DFT results

We ran HSE06 on Al2BPAs2 [P3m1] (+0.5% biaxial strain in the (0001) plane) and found that its calculated minimum direct band gap is 1.092 eV.
When Ga2BAlN3As [Pm] is calculated with TASK, the calculated minimum direct band gap is 0.899 eV.
We ran r2SCAN on Mg2Si [Fm-3m] (+2% biaxial strain in the (001) plane, other dimensions held) and found that its calculated minimum direct band gap is 2.209 eV. Measurements on unstrained Mg2Si (fluorite, Fm-3m) find a smallest direct gap of 2.1 eV (Γ15 to Γ1 transition, from optical spectra).
We ran HSE06 on Hg4CdSSe4 [Imm2] and found that its calculated minimum direct band gap is 0.187 eV.
We ran N12-SX on MgZn3S4 [P-4m2] and found that its calculated minimum direct band gap is 3.779 eV. In experiments on Zn0.75Mg0.25S (alloy, P63mc), the band gap is 3.95 eV (film, 300 K, optical transmission).
When In3AsS2Se4 [Cm] is calculated with r2SCAN+D3(BJ), the calculated minimum direct band gap is 0.878 eV.
When CsCaP [P4/nmm] (-0.5% biaxial strain in the (001) plane) is calculated with BEEF-vdW, the calculated minimum direct band gap is 1.936 eV.
We ran r2SCAN+rVV10 on K4PdP2S8 [P-1] and found that its calculated minimum direct band gap is 1.899 eV.
When RbNbO3 [P4mm] is calculated with sX-LDA, the calculated minimum direct band gap is 4.009 eV.
We ran GW (G0W0@r2SCAN) on Sr6SnPbNF [F-43m] and found that its calculated minimum direct band gap is 0.538 eV.
When ZnCdBr4 [P2221] is calculated with HSE06, the calculated minimum direct band gap is 4.162 eV.
When La6MoO12 [R-3] (at 2 GPa) is calculated with LAK, the calculated minimum direct band gap is 2.840 eV.
When SrBiS2Cl [C2/m] is calculated with DD-RSH-CAM+SOC, the calculated minimum direct band gap is 2.914 eV.
When BNbO4 [F-43m] is calculated with HSE06, the calculated minimum direct band gap is 6.487 eV.
When Ge3Si [R3m] is calculated with HISS, the calculated minimum direct band gap is 1.347 eV.
We ran GW (G0W0@HSE06) on Cs2Ge2BrCl5 [Cm] and found that its calculated minimum direct band gap is 4.943 eV.
When CaZn2S2Te [P3m1] is calculated with PBEsol, the calculated minimum direct band gap is 0.392 eV.
When Cu2HgTiS4 [I-42m] is calculated with HSE06, the calculated minimum direct band gap is 1.466 eV.
When Al3N2P [Imm2] (+0.8% biaxial strain in the (001) plane) is calculated with revM06, the calculated minimum direct band gap is 2.087 eV.
We ran PBEsol on RbCaAt3 [P63/mmc] and found that its calculated minimum direct band gap is 2.322 eV.
When Cd3ZnSTe3 [R3m] (-1.5% biaxial strain in the (11-20) plane) is calculated with HSE06, the calculated minimum direct band gap is 1.162 eV, the E_strain is 3.470 meV atom⁻¹ and the average in-plane normal stress (+ tensile, − compressive) is -1.194 GPa.
We ran HSE06 on Cs2Na2Mg4As3P [I4mm] and found that its calculated minimum direct band gap is 1.542 eV.
When LiCo2GaSe4 [I-42m] is calculated with PBEsol+U, the calculated minimum direct band gap is 1.806 eV.
When CaPbHf2O6 [Imm2] (+3% biaxial strain in the (100) plane) is calculated with r2SCAN, the calculated minimum direct band gap is 3.789 eV.